Computed values

Formula  Space group  Functional  Remark  Heat of formation [eV per atom]  lab value
CuAu-ordered copper aluminum diselenide  -  DFT-LDA  -  -0.51  -
Sn2Bi2TeS4  Cm, No. 8  DFT-LDA  -  -0.34  -
MgZn3S2Te2  Amm2  SCAN+rVV10  -  -0.79  -
CaYS2  P63/mmc, No. 194  PET-OMAD-S (machine-learned potential)  -  -2.12  -
K2NaVO8  I-42m, No. 121  AM05  -  -1.44  -
ordered Hf0.75Ti0.25C  Pm-3m, No. 221  MS-PBEl  -  -0.93  -
LaAs2O4I  P4/mmm, No. 123  HSE06 hybrid DFT  -  -1.54  -
ScAg5  F-43m  DFT (PBEsol)  -  -0.07  -
MgZr2Sn  I4/mmm, No. 139  DFT-LDA  -  -0.39  -
BaMgS2  Cmcm  SOGGA  -  -1.73  -
Ba2GaSi3  Pmm2, No. 25  PET-OMAD-S (machine-learned potential)  -  -0.44  -
BaVN3  Cmcm, No. 63  PET-MAD-S 1.6 (machine-learned potential)  -  -1.03  -
nickel germanide  P213, No. 198  HSE06 hybrid DFT  -  -0.18  -
Sc2TeS  P63/mmc  r2SCAN meta-GGA  -  -1.79  -
BaHgS2  R-3m, No. 166  PET-OMat-S (machine-learned potential)  -  -1.14  -
AgCuCdGeSe3S  P1  r2SCAN+rVV10  -  -0.41  -
Hf2RhAl3  R-3m  HSE06 hybrid DFT  doubtful: it includes the strain energy of another functional's geometry  -0.77  -
ordered In0.5Al1.5O3  R-3, No. 148  r2SCAN meta-GGA  -  -2.81  -
V2Al3  P4/m  HSE06 hybrid DFT  -  -0.29  -
Cu2ZnSnSe3Te  Cm, No. 8  HSE06 hybrid DFT  -  -0.47  -
CaGe2Ir2  I4/mmm  rSCAN  -  -0.52  -
LiGaSi  P63/mmc, No. 194  PET-MAD-S 1.6 (machine-learned potential)  -  -0.13  -
GaAl3N3P  Amm2  DFT-LDA  -  -1.00  -
Ca2PdAu  Amm2, No. 38  r2SCAN meta-GGA  -  -0.79  -
Ti2PdSb3  P-4m2, No. 115  HSE06 hybrid DFT  -  -0.49  -
Zn8SeTe7  P3m1  HSE06 hybrid DFT  -  -0.64  -
LuTeH  P-6m2  r2SCAN+D4  -  -1.24  -
AgIn5Te8  P-42m, No. 111  r2SCAN meta-GGA  -  -0.43  formation enthalpy = -507.1 kJ/mol (powder, 298 K, solid-state EMF at 420-489 K)
ordered Ge0.4Sn0.6  R3m, No. 160  PET-MAD-S 1.6 (machine-learned potential)  -  0.04  -
TiW3B4  Pmm2  optB88-vdW  doubtful: it includes the strain energy of another functional's geometry  -0.53  -
Sr2FeO2F2  I4/mmm, No. 139  r2SCAN+rVV10  -  -3.10  -
BeZn2Se2Te  P3m1, No. 156  rMS-RPBEl  -  -0.57  -